DFT results

[PBEsol] K2NiF4-type ZrBa2S4, (001) biaxial strain, ε = -1% (remark: without LO-TO splitting): top zone-centre optical mode = 389 1/cm
[PET-OMat-S (machine-learned potential)] TaRuAgCo intermetallic (Pmmm) (remark: without LO-TO splitting): top zone-centre optical mode = 243 1/cm
[PET-OMat-S (machine-learned potential)] Ni2Al3 intermetallic (P-3m1), cell parameters taken from Pt2Al3 (remark: without LO-TO splitting): top zone-centre optical mode = 266 1/cm
[PBEsol] purple plague (AuAl2) (Fm-3m) (remark: without LO-TO splitting): top zone-centre optical mode = 269 1/cm
[PBEsol] 3C-SiC, (111) biaxial strain, ε = -1% (remark: without LO-TO splitting): top zone-centre optical mode = 807 1/cm; vs lab value: unstrained SiC (3C (zinc blende), F-43m): highest zone-centre phonon = 797.5 cm⁻¹ (292 K, FTIR reflectance)
[LDA] Ge7C (Pmn2_1) (remark: without LO-TO splitting): top zone-centre optical mode = 570 1/cm
[optB88-vdW] ordered Mg0.5Zn0.5O (P3m1), (0001) biaxial strain, ε = +1% (remark: without LO-TO splitting): top zone-centre optical mode = 526 1/cm
[r²SCAN] BN, two-dimensional crystal (remark: without LO-TO splitting): top zone-centre optical mode = 1371 1/cm
[PET-OMAD-S (machine-learned potential)] Zr2HfCN2 (P3m1) (remark: without LO-TO splitting): top zone-centre optical mode = 602 1/cm
[PET-OMAD-S (machine-learned potential)] zinc-blende GaAs, uniaxial [111] strain of -3% (remark: without LO-TO splitting): top zone-centre optical mode = 268 1/cm; vs lab value: unstrained GaAs (F-43m): highest zone-centre phonon = 269.1 cm⁻¹ (polycrystal, 295 K, micro-Raman)
[PBE] ZnSnN2 (R3m) (remark: without LO-TO splitting): top zone-centre optical mode = 602 1/cm
[PBEsol] NaMgBi intermetallic (P4/nmm) (remark: without LO-TO splitting): top zone-centre optical mode = 261 1/cm
[PET-MAD-S 1.6 (machine-learned potential)] ordered Ta0.5Nb0.5P (Imm2) (remark: without LO-TO splitting): top zone-centre optical mode = 367 1/cm
[MACE-MPA-0 (machine-learned potential)] matlockite (PbFCl) (remark: without LO-TO splitting): top zone-centre optical mode = 286 1/cm
[MACE-MPA-0 (machine-learned potential)] GaBP2 (R3m), uniaxial [0001] strain of +0.5% (remark: without LO-TO splitting): top zone-centre optical mode = 545 1/cm
[PBEsol] LiLuO2 (R-3m) (remark: without LO-TO splitting): top zone-centre optical mode = 510 1/cm
[PBE+D3(BJ)] titanium tin selenide (TiSnSe4) (P3m1), +2.25% strain along the [0001] axis, no transverse cell relaxation (remark: without LO-TO splitting): top zone-centre optical mode = 269 1/cm
[PET-MAD-S 1.6 (machine-learned potential)] zinc oxide (ZnO) (F-43m) (remark: without LO-TO splitting): top zone-centre optical mode = 390 1/cm; vs lab value: ZnO (P63mc): highest zone-centre phonon = 552 cm⁻¹ (the silent B1 mode, at 10 K, by inelastic neutron scattering, on a single crystal)
[PBEsol] tantalum selenide (TaSe2), two-dimensional crystal, uniaxially strained by +1.5% along a shortest lattice vector, transverse dimensions unchanged (remark: without LO-TO splitting): top zone-centre optical mode = 255 1/cm
[MACE-MPA-0 (machine-learned potential)] molybdenum tantalum nitride (MoTaN2) (P-6m2) (remark: without LO-TO splitting): top zone-centre optical mode = 464 1/cm
[PBEsol] KBi4O6I (P6/mmm) (remark: without LO-TO splitting): top zone-centre optical mode = 660 1/cm
[PBEsol] wurtzite InSb (remark: without LO-TO splitting): top zone-centre optical mode = 175 1/cm; vs lab value: InSb (zinc blende, F-43m): highest zone-centre phonon = 180 cm⁻¹ (Raman spectroscopy)
[MEAM (force field)] D019 AlTi3, +3.6% shear, axes [0001] and [1-100] (remark: without LO-TO splitting): top zone-centre optical mode = 367 1/cm
[PBEsol] wurtzite MgO (P6_3mc), (11-20) biaxial strain, ε = +1% (remark: without LO-TO splitting): top zone-centre optical mode = 521 1/cm; vs lab value: unstrained MgO (rocksalt, Fm-3m): highest zone-centre phonon = 396 cm⁻¹ (single crystal, 300 K, infrared spectroscopic ellipsometry)
[PET-MAD-S 1.6 (machine-learned potential)] KBa6Sc intermetallic (P-6m2) (remark: without LO-TO splitting): top zone-centre optical mode = 105 1/cm
[PET-OMat-S (machine-learned potential)] Pt2SiO4 (Fd-3m) (remark: without LO-TO splitting): top zone-centre optical mode = 739 1/cm
[r²SCAN] antifluorite PbMg2 (remark: without LO-TO splitting): top zone-centre optical mode = 216 1/cm
[PET-OMat-S+D3(BJ) (machine-learned potential)] SnHfO4 (Cmmm) (remark: without LO-TO splitting): top zone-centre optical mode = 754 1/cm
[PBEsol] vanadium carbide (VC) (P-6m2), (0001) biaxial strain, ε = -1% (remark: without LO-TO splitting): top zone-centre optical mode = 564 1/cm
[PBEsol] As3Sb (Pm), at 0.5 GPa (remark: without LO-TO splitting): top zone-centre optical mode = 212 1/cm
[PBE+D3(BJ)] ordered In0.5Ga0.5Se (R3m) (remark: without LO-TO splitting): top zone-centre optical mode = 268 1/cm
[PET-OMAD-S (machine-learned potential)] ordered Ga0.5Al0.5As0.5Sb0.5 (P3m1), (0001) biaxial strain, ε = -2% (remark: without LO-TO splitting): top zone-centre optical mode = 337 1/cm